SnCdAsSb in R3m, rhombohedral by PET-OMat-S (machine-learned potential) (remark: without LO-TO splitting) => top zone-centre optical mode 208 cm⁻¹
GeCO2Cl in C2/m, monoclinic, cell parameters taken from PbCO2Cl by DFT-r2SCAN (remark: without LO-TO splitting) => top zone-centre optical mode 1698 cm⁻¹
Pd5YSi in P4/mmm, tetragonal by DFT-PBEsol (remark: without LO-TO splitting) => top zone-centre optical mode 344 cm⁻¹
ordered Cs1.5Rb0.5Se in P-4m2, tetragonal by DFT-r2SCAN (remark: without LO-TO splitting) => top zone-centre optical mode 106 cm⁻¹
Pt2PdFe in P4/mmm, tetragonal, ε_[110] = +0.75%, uniaxial by DFT-HSE06 (remark: without LO-TO splitting) => top zone-centre optical mode 221 cm⁻¹
AgEuSeF in P4/nmm, tetragonal, ε_[110] = +1%, uniaxial by DFT-HSE06 (remark: without LO-TO splitting) => top zone-centre optical mode 275 cm⁻¹
PbSi3C3Sn in Pm, monoclinic by PET-OMAD-S (machine-learned potential) (remark: doubtful: it relaxed to a cell whose proportions differ from the given one's by over 8%; without LO-TO splitting) => top zone-centre optical mode 793 cm⁻¹
CoV3Hf2 in R-3m, rhombohedral, ε_[11-20] = -2%, uniaxial by DFT-r2SCAN (remark: without LO-TO splitting) => top zone-centre optical mode 330 cm⁻¹
RuMoW2 in Fm-3m, cubic, cell parameters taken from Nb2MoRu by DFT-r2SCAN (remark: without LO-TO splitting) => top zone-centre optical mode 204 cm⁻¹
RhAgRb2F6 in Fm-3m, cubic, cell parameters taken from Cs2AgRhF6 by DFT-r2SCAN (remark: without LO-TO splitting) => top zone-centre optical mode 490 cm⁻¹
InPd in Pm-3m, cubic, under biaxial strain of +1% in the (111) plane by DFT (LDA) (remark: without LO-TO splitting) => top zone-centre optical mode 157 cm⁻¹
GaBiAg2Te4 in I-4, tetragonal by MACE-MPA-0 (machine-learned potential) (remark: without LO-TO splitting) => top zone-centre optical mode 152 cm⁻¹
Pb4CGe3 in P-4m2, tetragonal by PET-OMat-S (machine-learned potential) (remark: without LO-TO splitting) => top zone-centre optical mode 372 cm⁻¹
Al2PtTi6 in P-62m, hexagonal by DFT-r2SCAN (remark: without LO-TO splitting) => top zone-centre optical mode 371 cm⁻¹
In5NP2As2 in R3m, rhombohedral, at 1 GPa by GFN1-xTB (tight binding) (remark: without LO-TO splitting) => top zone-centre optical mode 448 cm⁻¹
Nb7Ta2 in C2/m, monoclinic by PET-MAD-S 1.6 (machine-learned potential) (remark: without LO-TO splitting) => top zone-centre optical mode 173 cm⁻¹
Zn2PAt in I-42d, tetragonal by DFT-r2SCAN (remark: without LO-TO splitting) => top zone-centre optical mode 404 cm⁻¹
AgPd7 in Fm-3m, cubic by MACE-MPA-0 (machine-learned potential) (remark: without LO-TO splitting) => top zone-centre optical mode 198 cm⁻¹
In2Si2O7 in C2/m, -1% uniaxial strain along [001] by PET-MAD-S 1.6 (machine-learned potential) (remark: without LO-TO splitting) => top zone-centre optical mode 1128 cm⁻¹ [experimental value: unstrained In2Si2O7 (C2/m): highest zone-centre phonon = 1175 cm⁻¹ (infrared spectroscopy)]
Ir2SrSi2 in I4/mmm, tetragonal by PET-OMAD-S (machine-learned potential) (remark: without LO-TO splitting) => top zone-centre optical mode 395 cm⁻¹
MnWV2Ta2 in P4mm, tetragonal by DFT-r2SCAN (remark: without LO-TO splitting) => top zone-centre optical mode 317 cm⁻¹
ordered Ta5Mo0.5W0.5 in C2/m, monoclinic, under biaxial strain of -1.5% in the (001) plane by DFT-PBEsol (remark: without LO-TO splitting) => top zone-centre optical mode 208 cm⁻¹
ordered In0.25Ga0.75P in R3m, rhombohedral by GFN1-xTB (tight binding) (remark: without LO-TO splitting) => top zone-centre optical mode 365 cm⁻¹
ZnAuNi2 in Cmmm, orthorhombic by DFT-r2SCAN (remark: without LO-TO splitting) => top zone-centre optical mode 261 cm⁻¹
ordered In0.25Al0.75P0.5Sb0.5 in Cm, monoclinic, under biaxial strain of -2% in the (001) plane by DFT-HSE06 (remark: without LO-TO splitting) => top zone-centre optical mode 447 cm⁻¹
ordered Sc0.75Ga0.25N in Pmmm, orthorhombic by PET-OMAD-S (machine-learned potential) (remark: without LO-TO splitting) => top zone-centre optical mode 662 cm⁻¹
AuCa2 in Cmce, orthorhombic, ε_[100] = -0.5%, uniaxial by DFT-HSE06 (remark: without LO-TO splitting) => top zone-centre optical mode 174 cm⁻¹
Gd2B in R-3m, rhombohedral by DFT-HSE06 (remark: without LO-TO splitting) => top zone-centre optical mode 359 cm⁻¹
YRbSTe in R3m, rhombohedral by vdW-DF-cx (remark: without LO-TO splitting) => top zone-centre optical mode 237 cm⁻¹
TaMo3C2N2 in P3m1 by DFT-PBEsol (remark: without LO-TO splitting) => top zone-centre optical mode 694 cm⁻¹
rock-salt InN in Fm-3m, cubic, +6.75% [110]/[001] shear strain by GFN1-xTB (tight binding) (remark: without LO-TO splitting) => top zone-centre optical mode 260 cm⁻¹ [experimental value: InN (F-43m): highest zone-centre phonon = 457 cm⁻¹ (film, Raman scattering)]
Pb2AuNi in P-3m1, trigonal by DFT-PBEsol (remark: without LO-TO splitting) => top zone-centre optical mode 200 cm⁻¹